Calculated properties

Formula & Space group & System & Method & Remark & Volume per atom [Å³ per atom] & experiment \\
\hline
orthorhombic GaAu2Mg2 & Immm & - & mBEEF & - & 18.4 & - \\
TaTiIr10 & Pmmm & +2% biaxial strain in the (001) plane & PET-OMat-S (machine-learned potential) & - & 15.1 & - \\
tetragonal AgNi2Sb & P4/mmm & - & HSE & - & 14.5 & - \\
triclinic HfPbRb2Se4 & P1 & - & PET-MAD-S 1.6 (machine-learned potential) & - & 30.4 & - \\
ScZr4TiSn4 & P4/m & - & r2SCAN+SOC & - & 22.5 & - \\
orthorhombic NbY3O7 & Cmcm & biaxially strained by +2.4% in the (001) plane & GGA-PBEsol & - & 13.2 & - \\
PbSi6C3Ge4 & Imm2 & - & r²SCAN & - & 17.8 & - \\
hexagonal PdLa2As2 & P63/mmc & under 1 GPa & WC & - & 24.4 & - \\
Sc3Co2Ga & P4/mmm & spins alternating (100) planes & GGA-PBEsol & - & 15.8 & - \\
Y4Ag2ZnGa & R-3m & - & r²SCAN & - & 23.4 & - \\
Pt5Ni3 & R-3m & - & r²SCAN & - & 14.0 & - \\
cubic Hf4BC3 & Pm-3m & uniaxial strain ∥ [111]: +0.8% & PET-MAD-S 1.6 (machine-learned potential) & - & 12.9 & - \\
hexagonal Fe4BaO7 & P63/m & uniaxial strain ∥ [1-100]: +2.25% & MACE-MPA-0 (machine-learned potential) & not the ground state & 14.2 & unstrained Fe4BaO7 (P63/m): volume = 13.27 Å³/atom (diffraction) \\
tetragonal Mg2Hg2S3Te & P4mm & - & GGA-PBEsol & - & 22.0 & - \\
BiInSe3 & R3m & - & HSE06+D3 & - & 27.3 & - \\
CoCu2 & I4/mmm & - & GGA-PBEsol & - & 11.0 & - \\